Computed values

hexagonal MnTe [P6_3/mmc] ((0001) plane strained biaxially by +2.4%) was studied in LDA, where its volume equals 17.9 Å³/atom. When unstrained MnTe (Fm-3m) is measured, the volume is 26.73 Å³/atom (diffraction).

Within PET-MAD-S 1.6 (machine-learned potential), orthorhombic WTiGe2 [Pmm2] is found to have a lowest optical phonon at the zone centre (negative if imaginary) of 124.9 cm⁻¹.

HfSnS4 [P-4m2] was studied in PBE, where its lattice constant a equals 4.367 Å, its lattice constant c equals 6.880 Å, its density equals 5.385 g/cm³ and its mean distance to the nearest neighbour equals 2.515 Å.

Bi2TiAlO6 [P4/mmm] was studied in PBEsol, where its volume equals 11.4 Å³/atom.

Within PBEsol, tetragonal CuF2 [P4_2/mnm] is found to have a density of 5.022 g/cm³, a mean distance to the nearest neighbour of 1.934 Å, a lattice constant a of 4.585 Å, a lattice constant c of 3.194 Å and a mean distance from the Cu site to its 6 nearest neighbours of 2.021 Å. In the lab, CuF2 (P21/c) shows a density of 4.85 g/cm³.

Within LDA, trigonal S [P3_121] is found to have an elastic constant C33 of 134.9 GPa, an elastic constant C44 of 21.88 GPa, a Poisson's ratio (Hill average) of 0.288, a longitudinal speed of sound in a polycrystal of 3.872 km/s, a transverse speed of sound in a polycrystal of 2.112 km/s and an elastic Debye temperature of 253.2 K. In the lab, S (amorphous, glassy) shows a Poisson's ratio of 0.379 (273 K). In the lab, S (α, orthorhombic, Fddd) shows a Debye temperature of 527 K (298 K).

Within PBE+D3(BJ), tetragonal Bi2OSCl2 [P-4m2] (remark: without LO-TO splitting) is found to have a top optical phonon of 359 cm-1.

zinc-blende AlAs (+1.5% biaxial strain in (001), no Poisson relaxation) was studied in GLLB-SC, where its calculated band gap equals 2.53 eV. In the lab, unstrained AlAs (F-43m) shows a band gap of 2.15 eV (300 K).